DFT results

* UCo₄B (P6/mmm), point defect S_B, 25% S: DFT-PBEsol (remark: doubtful) density of states within about 0.4 eV of the Fermi level 1.303 states/eV per atom, spin polarisation near the Fermi level -37.04 %, net spin moment of the cell 2.266 μB, largest spin moment on one atom 1.146 μB
* hexagonal SrNiO3 (P63/mmc): HSE12 calculated band gap 3.56 eV
* NaSr₂Ta₃O₉ (P-3m1), point defect Na_Ta× (site 1 of 2), 45-atom cell: DFT-HSE06 (remark: doubtful: the average over energy may be far from the value at the Fermi level itself, and can even change the other way) density of states within about 0.4 eV of the Fermi level 0.117 states/eV per atom
* cubic antiperovskite Ba₃SnN, point defect Ge_Sn, 1 in 8: HISS density of states within about 0.4 eV of the Fermi level 1.040 states/eV per atom
* InSeS (Cm): r2SCAN50 (remark: doubtful: it includes the strain energy of another functional's geometry) energy of mixing from InSe2 and InS2 in the C2/m structure 16.12 meV/atom
* CaP4 (P21/c), (010) surface, 7.7 Å film: HISS calculated smallest direct gap 1.557 eV
* AsP₅ (Cm): HSE06+D3 calculated smallest direct gap 0.845 eV
* ordered In₀.₆Ga₀.₄As₀.₆Sb₀.₄(100) (Imm2), 8.6 Å film: DFT-HSE06 ionization energy 4.94 eV
* vanadium(IV) selenide (P6₃/mmc), point defect Nᵢ×, 36-atom cell, V-rich: r2SCAN+D3(BJ) (remark: doubtful: the cells may differ in a second way, such as a distortion that only some of them made, so their differences needn't come from the stated change) formation energy 1.80 eV
* Sr₂CoGe₂O₇ (P-42₁m): SOGGA largest spin moment on one atom 2.510 μB; vs expt.: ordered moment 2.81 μB (for Co, 2.5 K, neutron powder diffraction)
* thorium nitride iodide, point defect Br_I in a sheet, 25% Br: PBEsol+D3(BJ)+SOC calculated widest gap near the Fermi level 2.430 eV, calculated gap between filled and empty levels 2.430 eV
* Hf₂IrSi₂ (C2/m), point defect Bi_Si, 1 in 12: DFT-r2SCAN substitution energy 4.16 eV
* Tl4InI5, (010) film, about 10 Å thick, with Ag for the outermost In: DFT-HSE06 calculated band gap 2.59 eV
* Ca₂RhPd₃Ge₄ (P-4m2): PET-OMat-S (machine-learned potential) formation energy -0.69 eV/atom
* Ba₃Ge₄ (Cmmm), point defect V_Ge× (site 1 of 4), 28-atom cell, Ba-rich: DFT (LDA) (remark: doubtful: it includes the strain energy of another functional's geometry) formation energy 0.16 eV
* CsRbNbI₆ (F-43m): DFT-r2SCAN formation energy -1.27 eV/atom
* MgNb2S4 (Pnnm), (001) surface, 5.0 Å film: DFT-HSE06 (remark: doubtful) calculated smallest direct gap 0.540 eV
* ordered Ta₀.₅Nb₀.₅NiAl₂(010) (Cm), 5.6 Å film: DFT-HSE06 (remark: doubtful: it includes the strain energy of another functional's geometry) surface energy 1.96 J/m2
* NaTlS3 (Cm), neutral S-on-Tl antisite, 30-atom cell, from the pure elements: vdW-DF-cx (remark: doubtful: it includes the strain energy of another functional's geometry) formation energy 1.65 eV
* Pb₃ZnSTeSe₂ (Amm2): DFT-HSE06 (remark: doubtful: it relaxed to a cell whose proportions differ from the given one's by over 8%) hole mass (harmonic mean over directions) 0.286 m_e, energy of mixing from Pb3ZnSTe3 and Pb3ZnSSe3 in the Amm2 structure 29.01 meV/atom
* MgPt2Zn2Ga2 (R-3m): HISS density of states within about 0.4 eV of the Fermi level 0.200 states/eV per atom
* NiCu₂Al₂ (R3m), point defect Al_Cu× (next to 3 Al, 6 Cu and 3 Ni), 35-atom cell, from the pure elements: DFT-PBEsol formation energy -0.84 eV
* B2 ruthenium monosilicide, point defect Au_Ru, 1 in 16: DFT-r2SCAN lattice constant a 2.932 Å, mean distance from the doped site to its 8 nearest neighbours 2.616 Å, change in volume per atom 1.892 %
* TiMo₂SiC₄(11-20) (P3m1), 6.6 Å film: DFT-r2SCAN ionization energy 4.28 eV